{"formula": "InSc2N3", "sg": "No. 139", "xc": "DFT (LDA)", "hole effective mass m_h* harmonically averaged over directions [mₑ]": 0.474}
{"formula": "Pt2GeSi", "sg": "P4/mmm", "case": "on the lattice of Ru2GeSi", "xc": "DFT-PBEsol", "basal-plane ρλ [10⁻¹⁶ Ω m²]": 8.150, "ρλ figure of merit for c-axis transport [10⁻¹⁶ Ω m²]": 9.449}
{"formula": "rock-salt CaSe", "sg": "Fm-3m", "case": "at 3 GPa", "xc": "revPBE+D3(BJ)", "effective mass of electrons [mₑ]": 0.34}
{"formula": "ZrVC2", "sg": "No. 187", "xc": "DFT-PBEsol", "remark": "without LO-TO splitting", "highest phonon wavenumber at q = 0 (without LO–TO splitting) [cm^-1]": 766}
{"formula": "CoRuSi2", "sg": "No. 123", "xc": "DFT-r2SCAN", "basal-plane ρλ [10⁻¹⁶ Ω m²]": 10.11, "ρλ figure of merit for c-axis transport [10⁻¹⁶ Ω m²]": 30.91}
{"formula": "TiMo3N4", "sg": "No. 221", "xc": "DFT-PBE", "remark": "doubtful", "D(E) averaged from about 0.2 eV below to about 0.2 eV above E_F [states/eV per atom]": 0.725}
{"formula": "LuTi3H8", "sg": "Pm-3m", "xc": "DFT-PBEsol", "calculated energy band gap [eV]": 0.00}
{"formula": "TaV2B6", "sg": "R-3m", "xc": "DFT-PBEsol", "compression modulus [GPa]": 302}
{"formula": "Cu3Au-type Au3Li", "xc": "DFT-PBEsol", "elastic tensor component C44 [GPa]": 47.76, "Poisson's ratio ν_H in the Hill approximation": 0.374, "longitudinal sound velocity v_l (polycrystalline) [km s⁻¹]": 3.372, "speed of sound (shear waves, polycrystal) [km s⁻¹]": 1.514, "elastic Debye temperature θ_D [K]": 202.6}
{"formula": "rutile SnO2", "sg": "No. 136", "case": "+0.75% biaxial strain in the (001) plane", "xc": "PET-MAD-S 1.6 (machine-learned potential)", "isotropic average of the lattice thermal conductivity tensor at 300 K [W/(m K)]": 41.96, "κ_ph(300 K) perpendicular to the c axis [W/(m K)]": 34.53, "lattice thermal conductivity κ_L along c at 300 K [W/(m K)]": 56.82, "average κ_L at 300 K (isotopically pure) [W/(m K)]": 44.52, "experiment": "unstrained SnO2 (P42/mnm): thermal conductivity 30.3 W/(m K) (ceramic, 311 K, 98% SnO2, bulk density 6.62 g/cm3), thermal conductivity 98 W/(m K) (along c, 300 K); unstrained SnO2 (rutile, P42/mnm): thermal conductivity 55 W/(m K) (in the basal plane)"}
{"formula": "TaTiSi2", "sg": "No. 123", "xc": "DFT-PBEsol", "volume per atom [Å^3/atom]": 16.3}
{"formula": "ZnO", "sg": "F-43m", "case": "+1% uniaxial strain along [001]", "xc": "PBE+D3(BJ)", "strain energy per atom [meV atom⁻¹]": 0.241, "longitudinal stress in uniaxial tension (+) or compression (−) [GPa]": 0.673}
{"formula": "magnesite (MgCO3)", "case": "+1% biaxial strain in the (0001) plane", "xc": "DFT-PBEsol", "hole effective mass m_h* harmonically averaged over directions [mₑ]": 3.065, "strain energy per atom [meV atom⁻¹]": 1.408, "mean in-plane stress σ_∥ (positive = tensile) [GPa]": 2.750}
{"formula": "LuRbTe2", "sg": "No. 166", "xc": "PET-OMAD-S (machine-learned potential)", "lowest zone-center optical phonon frequency (negative if imaginary) [cm^-1]": 63.73, "isotropic average of the lattice thermal conductivity tensor at 300 K [W/(m K)]": 1.561, "κ_ph(300 K) perpendicular to the c axis [W/(m K)]": 1.583, "lattice thermal conductivity κ_L along c at 300 K [W/(m K)]": 1.518, "average κ_L at 300 K (isotopically pure) [W/(m K)]": 1.572}
{"formula": "CuPt3", "sg": "No. 187", "xc": "PET-OMAD-S (machine-learned potential)", "volume per atom [Å^3/atom]": 14.3}
{"formula": "osbornite (TiN)", "case": "+1% uniaxial strain along [111]", "xc": "MEAM (force field)", "strain energy per atom [meV atom⁻¹]": 1.359, "longitudinal stress in uniaxial tension (+) or compression (−) [GPa]": 4.561}
{"formula": "delta-HAlO2", "sg": "No. 31", "xc": "DFT-PBE", "volume per atom [Å^3/atom]": 7.2, "experiment": "volume 7.05 Å³/atom (diffraction)"}
{"formula": "2H-ZnS", "case": "at 5 GPa", "xc": "DFT-PBE", "hole effective mass m_h* harmonically averaged over directions [mₑ]": 0.448, "experiment": "ZnS (P63mc) at ambient pressure: hole mass 0.49 m_e (in the basal plane, top)"}
{"formula": "L12 Al3Sc", "xc": "PET-OMAD-S (machine-learned potential)", "remark": "without LO-TO splitting", "highest phonon wavenumber at q = 0 (without LO–TO splitting) [cm^-1]": 326}
{"formula": "Be", "sg": "P63/mmc", "xc": "DFT-PBEsol", "D(E) averaged from about 0.2 eV below to about 0.2 eV above E_F [states/eV per atom]": 0.059, "Voigt–Reuss–Hill shear modulus [GPa]": 159.1, "VRH Young's modulus [GPa]": 334.7, "elastic tensor component C11 [GPa]": 318.7, "elastic tensor component C12 [GPa]": 31.24, "elastic tensor component C13 [GPa]": 10.29, "experiment": "shear modulus 151 GPa (single crystal, Hill average of measured single-crystal constants), Young's modulus 290 GPa (hcp, 298 K), C11 292.3 GPa (hcp, single crystal), C12 27 GPa (hexagonal, single crystal, 298 K, adiabatic), C13 14 GPa (single crystal, 300 K)"}
{"formula": "SnSi5", "sg": "No. 119", "case": "+1.5% biaxial strain in the (001) plane", "xc": "DFT-r2SCAN", "strain energy per atom [meV atom⁻¹]": 4.748, "mean in-plane stress σ_∥ (positive = tensile) [GPa]": 2.237}
{"formula": "AlCaSiH", "sg": "No. 156", "case": "-2% biaxial strain in the (0001) plane", "xc": "revPBE+D3(BJ)", "volume per atom [Å^3/atom]": 15.8}
{"formula": "Al3Ni", "sg": "No. 187", "xc": "revPBE", "remark": "doubtful", "Fermi velocity averaged over the Fermi surface [10⁵ m/s]": 5.971}
{"formula": "ordered Cd0.5Zn0.5S", "sg": "No. 115", "xc": "RPBE", "remark": "without LO-TO splitting", "highest phonon wavenumber at q = 0 (without LO–TO splitting) [cm^-1]": 281}
{"formula": "Al2SrSi2", "sg": "No. 164", "xc": "DFT-PBEsol", "remark": "doubtful", "electron-phonon resistivity at 300 K [μΩ-cm]": 54.0}
{"formula": "TiNb2C3", "sg": "No. 164", "xc": "SevenNet-0 (machine-learned potential)", "elastic tensor component C44 [GPa]": 164.7, "Poisson's ratio ν_H in the Hill approximation": 0.298, "longitudinal sound velocity v_l (polycrystalline) [km s⁻¹]": 8.215, "speed of sound (shear waves, polycrystal) [km s⁻¹]": 4.407, "elastic Debye temperature θ_D [K]": 658.0}
{"formula": "gamma-AlTi", "case": "-2.4% uniaxial strain along [110]", "xc": "DFT-r2SCAN", "calculated energy band gap [eV]": 0.00, "experiment": "unstrained AlTi (phase not stated): band gap 0 eV (metallic, no gap)"}
{"formula": "c-BN", "case": "-3% biaxial strain in the (110) plane", "xc": "GW (G₀W₀@PBE)", "calculated minimum direct energy gap [eV]": 10.79, "experiment": "BN (hexagonal (h-BN), P63/mmc): smallest direct gap 6.4 eV (film, 300 K, photocurrent spectroscopy)"}
{"formula": "rosiaite-type SrSb2O6", "xc": "DFT-PBE", "volume per atom [Å^3/atom]": 15.0, "experiment": "volume 14.35 Å³/atom (294 K, diffraction)"}
{"formula": "Ru2SrP2", "sg": "No. 139", "xc": "PET-OMAD-S (machine-learned potential)", "remark": "without LO-TO splitting", "highest phonon wavenumber at q = 0 (without LO–TO splitting) [cm^-1]": 380}
{"formula": "Ni3Mg2P", "sg": "No. 166", "xc": "DFT-PBE", "heat of formation [eV per atom]": -0.49}
{"formula": "Al2Ta3TiC2", "sg": "No. 156", "xc": "DFT-r2SCAN", "lowest zone-center optical phonon frequency (negative if imaginary) [cm^-1]": 69.91}